[rev-vdW-DF2] SbSeO (space group C2, #5): calculated band gap = 0.6 eV
[r²SCAN] Y3Sc5N8 (space group C2/m), neutral Cu interstitial, 32-atom cell, from the pure elements (remark: doubtful): E_form = 4.6 eV
[r²SCAN] Mo3Pt2Cu3 (space group P-4m2): unit-cell parameter a = 3.886 angstrom, c = 7.462 angstrom
[r²SCAN+rVV10] Ni₇Co₄Fe(001) (space group P1̄, #2), 18.0-Å-thick slab: near-Fermi-level density of states (DOS, window half-width ≈ 0.2 eV) = 0.823 states/eV per atom, spin polarization near EF = -68.24 %, largest atomic spin magnetic moment = 3.080 μB
[r²SCAN] B1 potassium chloride: atomic volume = 31 Å^3/atom [expt.: volume 31.08 Å³/atom (298 K, diffraction)]
[r²SCAN] YbIr2 (space group Fd-3m), Ca substituting for Yb, 1 in 8: substitution energy = 0.7 eV
[PBEsol] Bi₂Au₃Na₂Rb (space group R3̄m, #166): unit-cell parameter a = 5.820 angstrom, c = 22.12 angstrom, ρ = 8.753 g/cm^3, mean nearest-neighbour (NN) spacing = 2.994 angstrom, Bi–neighbour distance averaged over the 3 closest atoms = 2.794 angstrom
[HSE03] Ni₂TbGe₂(100) (space group I4/mmm, #139), 4.0-Å-thick slab: calculated band gap = 0.0 eV
[PET-OMAD-S (machine-learned potential)] ZrBe₂ (space group Cmmm, #65): atomic volume = 13 Å^3/atom
[sX-LDA] ferroelectric LiNbO3 (space group R3c), Pt substituting for Li, 1 in 14 (remark: doubtful): calculated largest eigenvalue gap in the neighborhood of the Fermi level = 1.340 eV [expt.: undoped LiNbO3 (R3c): band gap 4.19 eV (ultraviolet reflectivity)]
[PET-OMat-S (machine-learned potential)] ZrSnBr₆(112̄0) (space group R3̄, #148), 6.8-Å-thick slab: surface formation energy = 0.1 J m⁻²
[PBEsol] Sn₆InCu₃Au₂ (space group R3̄, #148), neutral V_Cu defect (next to 1 Au, 1 In and 6 Sn), 24-atom host supercell: near-Fermi-level density of states (DOS, window half-width ≈ 0.4 eV) = 0.394 states/eV per atom
[r²SCAN] InNi₂Zr₂ (space group Cmmm, #65): unit-cell parameter a = 3.929 angstrom, length of lattice vector b = 13.51 angstrom, c = 3.321 angstrom, ρ = 7.811 g/cm^3, mean nearest-neighbour (NN) spacing = 2.577 angstrom, minimum distance between any two atoms = 2.462 angstrom
[r²SCAN] CuAu-type copper indium sulfide, Pd_In defect, 1/8 substitution: substitution energy = 2.0 eV
[PBEsol] Ni₃IrZr₂Si₄ (space group P4̄m2, #115), Hf_Zr defect, 1/8 substitution: near-Fermi-level density of states (DOS, window half-width ≈ 0.4 eV) = 0.414 states/eV per atom
[PBEsol] Hf4ON4 (space group I4/m): ΔEf = -2.2 eV/atom
[PBEsol] Ti3Pd3Ge2Si (space group P-62m): C33 = 219.2 GPa, C44 = 97.02 GPa, Poisson's ratio (Voigt–Reuss–Hill average) = 0.306, polycrystalline longitudinal sound velocity = 5.929 km s⁻¹, polycrystalline transverse sound velocity = 3.133 km s⁻¹, θD^el = 423.5 K
[MS0] Au₂PdHf (space group Pmmn, #59) (remark: doubtful: it includes the strain energy of another functional's geometry): ΔEf = -0.7 eV/atom
[DD-RSH-CAM] ilmenite-type MgGeO3 (space group R-3), Au substituting for Ge, 1 in 14: calculated E_gap (HOMO-LUMO) = 4.453 eV, M_tot per cell = 1 μB, largest atomic spin magnetic moment = 0.407 μB
[TASK] Re₂S₃Se (space group P1̄, #2), isolated sheet, 2 monolayers: VBM depth below vacuum = 5.8 eV
[vdW-DF-C09] BaGaGe (space group P-6m2): near-Fermi-level density of states (DOS, window half-width ≈ 0.4 eV) = 0.481 states/eV per atom
[HSE06] akimotoite (magnesium metasilicate) (space group R3̄, #148), Ge_Mg defect, 1/8 substitution: calculated largest eigenvalue gap in the neighborhood of the Fermi level = 5.280 eV, calculated E_gap (HOMO-LUMO) = 5.280 eV [expt.: undoped MgSiO3 (enstatite, Pbca): band gap 8.8 eV (300 K, normal-incidence specular reflectance)]
[r²SCAN] In2Al5P4As3 (space group R3m), neutral As vacancy (site 1 of 3), 42-atom cell (remark: doubtful): M_tot per cell = 1 μB
[r²SCAN] HfCo4Ge6 (space group I-42m), (001) surface, 12.8 Å film: near-Fermi-level density of states (DOS, window half-width ≈ 0.2 eV) = 0.415 states/eV per atom
[r²SCAN+SOC] Au₂Ta₃(001) (space group I4/mmm, #139), 22.8-Å-thick slab: near-Fermi-level density of states (DOS, window half-width ≈ 0.2 eV) = 0.686 states/eV per atom
[PBEsol] Bi₂VZr₃Hf₃ (space group P31m, #157), neutral v_Zr defect, relative to the pure elements, supercell of 27 atoms: E_form = 2.4 eV
[MVS] Al₂InScN₄ (space group Pmm2, #25), Zn_Al defect (site 1 of 2), 1/8 substitution: calculated largest eigenvalue gap in the neighborhood of the Fermi level = 1.760 eV, calculated E_gap (HOMO-LUMO) = 0.000 eV
[r²SCAN+rVV10] elpasolite CrNaRb₂F₆: atomic volume = 14 Å^3/atom [expt.: volume 14.91 Å³/atom (diffraction)]
[PBEsol] CuRhZrMg (space group F4̄3m, #216), Sc_Zr defect, 1/8 substitution: substitution energy = -0.2 eV
[r²SCAN] Ni₄Pd₂Pt (space group R3m, #160): atomic volume = 13 Å^3/atom
[optB88-vdW] TaSiTe (space group P4/nmm, #129), isolated sheet, 2 monolayers: near-Fermi-level density of states (DOS, window half-width ≈ 0.2 eV) = 0.419 states/eV per atom
[PBEsol] Al₃Zn₄AgBa₂ (space group P4̄m2, #115), neutral Agᵢ defect, 40-atom host supercell: near-Fermi-level density of states (DOS, window half-width ≈ 0.4 eV) = 0.485 states/eV per atom